hexagonal AlGaHf$_4$N$_2$ (P$\bar{6}$m2, no. 187), in the unit cell of Ti$_4$GaAlN$_2$ / OFR2 / density of states within about 0.2 eV of the Fermi level 0.289 states/eV per atom
rhombohedral B$_7$P$_2$As$_3$Sb$_2$ (R3m, no. 160) / DFT (PBEsol) (remark: doubtful: the gap is so narrow that the bands may be inverted) / hole mass (harmonic mean over directions) 0.305 m_e
cubic BiRhYLi (F$\bar{4}$3m, no. 216) / hybrid DFT (HSE06) / computed smallest direct gap 0.516 eV
tetragonal BiCsFr$_2$H$_2$F$_4$ (I4/mmm, no. 139) / r2SCAN+D3(BJ) / mean electron effective mass 1.08 m_e
tetragonal CuAu$_2$Sc$_3$ (P4/mmm, no. 123) / DFT (PBEsol) / formation energy -0.64 eV/atom
hexagonal lithium peroxide, -1.5% uniaxial deformation along [11$\bar{2}$0] / DD-RSH-CAM / computed band gap 6.95 eV; vs lab value: unstrained LiO (P63/mmc): optical gap 3.0 eV (powder, 295 K, UV/Vis diffuse reflectance)
monoclinic AgCuBr$_2$Cl$_2$ (C2, no. 5) / PBEsol+DMFT (remark: not the ground state) / computed band gap 0.00 eV
half-Heusler IrTiAs / MACE-MPA-0 (machine-learned potential) / longitudinal speed of sound in a polycrystal 5.059 km/s / transverse speed of sound in a polycrystal 2.081 km/s / elastic Debye temperature 269.2 K
AlB2-type ScB2 (P6/mmm), -1.5% uniaxial strain along [0001] / hybrid DFT (HSE06) / density of states within about 0.2 eV of the Fermi level 0.213 states/eV per atom / mean Fermi velocity 7.523 10⁵ m/s / energy relative to the unstrained cell 2.869 meV/atom / uniaxial stress, positive in tension -6.213 GPa
orthorhombic ZnNiLa$_2$ (Amm2, no. 38), +3% equibiaxial strain in (001) / AM05 / volume 24.1 Å³/atom
trigonal Ga$_3$In$_3$N$_5$As (P3m1, no. 156) / optB86b-vdW / density of states within about 0.4 eV of the Fermi level 0.172 states/eV per atom
tetragonal Hf$_2$CuAs$_3$ (P$\bar{4}$m2, no. 115), in the unit cell of CuHf$_2$Sb$_3$ / DFT (LDA) / density of states within about 0.2 eV of the Fermi level 0.452 states/eV per atom